| Crystal | Space group | Case | Functional | Result | experimental value |
|---|---|---|---|---|---|
| rhombohedral MgZnSi2O6 | R3, rhombohedral | - | DFT-PBEsol | calculated density 4.493 g/cm^3; average nearest-neighbor distance ⟨dNN⟩ 1.818 Å; a 4.755 Å; unit cell dimension c 13.70 Å; average nearest-neighbor distance at the 6-coordinate Mg site 2.089 Å | - |
| monoclinic Cu2PbO2 | C2/c, monoclinic | shear strain of +4.5% between the [100] and [010] directions | PW91 | calculated lowest direct band-gap energy E_dir 0.825 eV | unstrained Cu2PbO2 (C2/c): band gap = 1.7 eV (powder, optical measurement) |
| monoclinic ZrSnSi2O8 | Pm, monoclinic | - | MACE-MPA-0 (machine-learned potential) | G_VRH 112.1 GPa; Young's modulus E in the Hill approximation 286.4 GPa; ν_VRH 0.278; polycrystalline longitudinal sound velocity 8.333 km/s; polycrystalline shear wave velocity 4.622 km/s; Debye temperature from elastic constants 702.3 K | - |
| HfTiO4 | Pmn21 | at 20 GPa | DFT-PBE | calculated bandgap energy 2.5 eV | HfTiO4 (orthorhombic, Pbcn): optical gap = 3.42 eV (film, annealed, indirect allowed transition, XPS Hf:Ti 0.38:0.62, optical absorption) |
| rhombohedral Hf3ZrMoWN6 | R3, rhombohedral | (0001) in-plane biaxial strain of +2.4% | MACE-MPA-0 (machine-learned potential) | mean atomic volume 12 Å^3/atom | - |
| Li2CuI3 | P-3m1 | - | DFT-PBEsol | wavenumber of the lowest-lying optical phonon at the Brillouin zone centre (negative if imaginary) 27.46 cm-1; average high-frequency dielectric constant 5.712 | - |
| tetragonal Ca2Pb3Sn3 | P-4m2, tetragonal | (001) in-plane biaxial strain of -0.75% | PET-OMAD-S (machine-learned potential) | strain energy 0.390 meV atom⁻¹; average of the two in-plane principal stresses (tension taken as positive) -0.339 GPa | - |
| orthorhombic W2MoO9 | Cmmm, orthorhombic | - | PW91 | heat of formation -2.1 eV/atom | - |